Simulation summary

* orthorhombic As1 Bi3 Ga3 In1 in Amm2: r²SCAN lattice parameter a 4.450 angstrom, b lattice parameter 8.883 angstrom, c lattice constant 12.58 angstrom, density 6.849 g/cm3, average nearest-neighbor distance ⟨dNN⟩ 2.631 angstrom, shortest center-to-vertex distance in the Ga coordination polyhedron 2.508 angstrom
* monoclinic Au1 Cu1 in C2/m: PBEsol (remark: doubtful) lattice parameter a 3.987 angstrom, b lattice parameter 3.987 angstrom
* orthorhombic Mg3 Pd6 Ti2 Zr1 in Immm: r²SCAN lattice parameter a 4.495 angstrom, b lattice parameter 6.409 angstrom, c lattice constant 13.49 angstrom, density 7.678 g/cm3, average nearest-neighbor distance ⟨dNN⟩ 2.719 angstrom
* rhombohedral Au1 N1 Sr2 in R-3m: HSE06 lattice parameter a 3.884 angstrom, c lattice constant 22.66 angstrom, density 6.500 g/cm3, average nearest-neighbor distance ⟨dNN⟩ 2.788 angstrom
* tetragonal zirconium monosulfide (ZrS) in P4/nmm: PBEsol lattice parameter a 3.575 angstrom, c lattice constant 5.417 angstrom, density 5.915 g/cm3, average nearest-neighbor distance ⟨dNN⟩ 2.594 angstrom [experimental value: a = 3.55, c = 6.31 Å (tetragonal)]
* monoclinic Be1 Br1 Cl3 Cu2 in Cm: HSE06 lattice parameter a 7.845 angstrom, b lattice parameter 7.978 angstrom, c lattice constant 6.213 angstrom, density 3.466 g/cm3, average nearest-neighbor distance ⟨dNN⟩ 2.145 angstrom, lattice angle β of the conventional cell 127.4 degrees
* trigonal Ni1 Pt1 Sb2 in P-3m1: r²SCAN lattice parameter a 4.068 angstrom, c lattice constant 5.295 angstrom, density 10.88 g/cm3, average nearest-neighbor distance ⟨dNN⟩ 2.649 angstrom, average distance from Ni to its 8 nearest neighbors 2.649 angstrom
* monoclinic nickel(II) tungstate (NiWO4) in P2/c: r²SCAN (remark: not the ground state) lattice parameter a 4.583 angstrom, b lattice parameter 5.661 angstrom, c lattice constant 4.903 angstrom, density 8.003 g/cm3, average nearest-neighbor distance ⟨dNN⟩ 1.874 angstrom, lattice angle β of the conventional cell 90.16 degrees [experimental value: a = 4.599, b = 5.664, c = 4.91 Å (powder X-ray diffraction, on the paper's own axes)]
* rhombohedral Be2 S1 Se4 Zn3 in R3m, pressure: 6 GPa: r²SCAN lattice parameter a 3.731 angstrom, c lattice constant 46.08 angstrom, density 5.041 g/cm3, average nearest-neighbor distance ⟨dNN⟩ 2.249 angstrom, shortest center-to-vertex distance in the Be coordination polyhedron 2.173 angstrom, first-shell Be bond distance (max.) 2.255 angstrom
* tetragonal Ag1 Cu2 Sb1 Te4 in I-42m, -1.5% (110) biaxial strain: r²SCAN lattice parameter a 6.216 angstrom, c lattice constant 12.04 angstrom, density 6.195 g/cm3, average nearest-neighbor distance ⟨dNN⟩ 2.609 angstrom, shortest center-to-vertex distance in the Te coordination polyhedron 2.548 angstrom, first-shell Te bond distance (max.) 2.812 angstrom
* trigonal Al3 Bi1 In1 P3 in P3m1, pressure: 1.5 GPa: r²SCAN lattice parameter a 4.053 angstrom, c lattice constant 13.43 angstrom, density 4.327 g/cm3, average nearest-neighbor distance ⟨dNN⟩ 2.431 angstrom, shortest center-to-vertex distance in the Bi coordination polyhedron 2.612 angstrom, first-shell Bi bond distance (max.) 2.701 angstrom
* tetragonal C2 Co4 Cu1 Fe1 Sc2 in I4/mmm, pressure: 8 GPa: r²SCAN lattice parameter a 5.279 angstrom, c lattice constant 7.653 angstrom, density 7.306 g/cm3, average nearest-neighbor distance ⟨dNN⟩ 2.030 angstrom, shortest center-to-vertex distance in the Sc coordination polyhedron 2.639 angstrom, first-shell Sc bond distance (max.) 2.673 angstrom
* tetragonal Au1 Nb1 Rh1 in I4mm: r²SCAN lattice parameter a 3.373 angstrom, c lattice constant 8.644 angstrom, density 13.26 g/cm3, average nearest-neighbor distance ⟨dNN⟩ 2.715 angstrom
* Sr2AlO3H in I4mm: r²SCAN lattice parameter a 3.754 angstrom, c lattice constant 12.84 angstrom, density 4.611 g/cm3, average nearest-neighbor distance ⟨dNN⟩ 2.128 angstrom
* monoclinic Cd2 Mg1 Se2 Te1 in Cm: HSE06 lattice parameter a 7.644 angstrom, b lattice parameter 4.416 angstrom, c lattice constant 10.79 angstrom, density 4.873 g/cm3, average nearest-neighbor distance ⟨dNN⟩ 2.649 angstrom, average distance from Cd to its 4 nearest neighbors 2.701 angstrom
* BiAsSe in C2/m, at 1 GPa: r2SCAN+D3(BJ) lattice parameter a 5.713 angstrom, b lattice parameter 5.647 angstrom, c lattice constant 9.982 angstrom, density 7.484 g/cm3, average nearest-neighbor distance ⟨dNN⟩ 2.678 angstrom
* ScBiS3 in R3c, -0.8% uniaxial strain along [1-100]: HSE06 lattice parameter a 6.792 angstrom, c lattice constant 17.85 angstrom, density 4.864 g/cm3, average nearest-neighbor distance ⟨dNN⟩ 2.588 angstrom, shortest center-to-vertex distance in the Sc coordination polyhedron 2.548 angstrom, first-shell Sc bond distance (max.) 2.630 angstrom
* rhombohedral zinc(II) sulfide (ZnS) in R3m: HSE06 lattice parameter a 3.835 angstrom, c lattice constant 37.63 angstrom, density 4.051 g/cm3, average nearest-neighbor distance ⟨dNN⟩ 2.349 angstrom, shortest center-to-vertex distance in the S coordination polyhedron 2.348 angstrom, first-shell S bond distance (max.) 2.353 angstrom [experimental value: a = 3.82, c = 37.44 Å (12R); ZnS (wurtzite, P63mc): density 4.102 g/cm³]
* orthorhombic titanium monoselenide (TiSe) in Pnma: r²SCAN lattice parameter a 6.457 angstrom, b lattice parameter 3.480 angstrom, c lattice constant 6.238 angstrom, density 6.010 g/cm3, average nearest-neighbor distance ⟨dNN⟩ 2.531 angstrom [experimental value: a = 6.462, b = 3.494, c = 6.222 Å (X-ray diffraction, on the paper's own axes)]
* orthorhombic Ga1 In1 O3 in Cmc2_1: r2SCAN+D3(BJ) lattice parameter a 3.259 angstrom, b lattice parameter 14.71 angstrom, c lattice constant 5.140 angstrom, density 6.268 g/cm3, average nearest-neighbor distance ⟨dNN⟩ 1.909 angstrom, shortest center-to-vertex distance in the Ga coordination polyhedron 1.806 angstrom
* orthorhombic ordered Sn0.5Ge0.5 in Pmm2: r²SCAN lattice parameter a 4.327 angstrom, b lattice parameter 4.336 angstrom, c lattice constant 12.30 angstrom, density 5.508 g/cm3, average nearest-neighbor distance ⟨dNN⟩ 2.626 angstrom
* MoPdNi2Ge2 in P4mm, -1.5% uniaxial strain along [001]: r²SCAN lattice parameter a 3.630 angstrom, c lattice constant 6.151 angstrom, density 9.526 g/cm3, average nearest-neighbor distance ⟨dNN⟩ 2.411 angstrom, shortest center-to-vertex distance in the Pd coordination polyhedron 2.457 angstrom, first-shell Pd bond distance (max.) 3.190 angstrom
* monoclinic Ag1 Cd1 Cl3 in C2/m: PBEsol lattice parameter a 16.30 angstrom, b lattice parameter 3.958 angstrom, c lattice constant 7.497 angstrom, density 4.521 g/cm3, average nearest-neighbor distance ⟨dNN⟩ 2.518 angstrom, lattice angle β of the conventional cell 97.33 degrees
* C16 Zr2Ni in I4/mcm: r²SCAN lattice parameter a 6.471 angstrom, c lattice constant 5.245 angstrom, density 7.294 g/cm3, average nearest-neighbor distance ⟨dNN⟩ 2.708 angstrom, average distance from Ni to its 10 nearest neighbors 2.726 angstrom [experimental value: a = 6.425, c = 5.299 Å (tetragonal, X-ray diffraction), density 7.234 g/cm³ (single crystal, 293 K)]
* rhombohedral B1 Zr2 in R3m: r²SCAN lattice parameter a 3.209 angstrom, c lattice constant 34.51 angstrom, density 6.256 g/cm3, average nearest-neighbor distance ⟨dNN⟩ 2.505 angstrom
* hexagonal C1 N2 O2 Y2 in P6_3/mmc, uniaxial [0001] strain of +2.25%: r²SCAN lattice parameter a 3.682 angstrom, c lattice constant 16.73 angstrom, density 4.222 g/cm3, average nearest-neighbor distance ⟨dNN⟩ 1.793 angstrom, shortest center-to-vertex distance in the O coordination polyhedron 2.216 angstrom, first-shell O bond distance (max.) 2.350 angstrom
* Sc2Se3 in Pnma: HSE06 lattice parameter a 10.55 angstrom, b lattice parameter 3.772 angstrom, c lattice constant 10.59 angstrom, density 5.149 g/cm3, average nearest-neighbor distance ⟨dNN⟩ 2.748 angstrom, shortest center-to-vertex distance in the Se coordination polyhedron 2.743 angstrom [experimental value: Sc2Se3 (Sc2S3 type, orthorhombic, Fddd): density 4.55 g/cm³ (298 K)]
* MgHfN2 in R-3m, at 7.5 GPa: r²SCAN lattice parameter a 3.140 angstrom, c lattice constant 15.09 angstrom, density 8.920 g/cm3, average nearest-neighbor distance ⟨dNN⟩ 2.192 angstrom, shortest center-to-vertex distance in the Hf coordination polyhedron 2.176 angstrom, first-shell Hf bond distance (max.) 2.176 angstrom
* GaAlB2As4 in Amm2: r²SCAN lattice parameter a 3.661 angstrom, b lattice parameter 7.316 angstrom, c lattice constant 10.78 angstrom, density 4.806 g/cm3, average nearest-neighbor distance ⟨dNN⟩ 2.219 angstrom
* trigonal Al9 Cu1 Mo2 in P312: r²SCAN lattice parameter a 4.863 angstrom, c lattice constant 8.714 angstrom, density 4.636 g/cm3, average nearest-neighbor distance ⟨dNN⟩ 2.684 angstrom
* Ba2BiNbO6 in C2/m: HSE06 lattice parameter a 10.43 angstrom, b lattice parameter 6.032 angstrom, c lattice constant 6.087 angstrom, density 7.142 g/cm3, average nearest-neighbor distance ⟨dNN⟩ 2.164 angstrom, lattice angle β of the conventional cell 125.2 degrees
* trigonal Bi1 K3 Nb2 O9 in P-3m1: HSE06 lattice parameter a 5.699 angstrom, c lattice constant 6.985 angstrom, density 5.546 g/cm3, average nearest-neighbor distance ⟨dNN⟩ 2.159 angstrom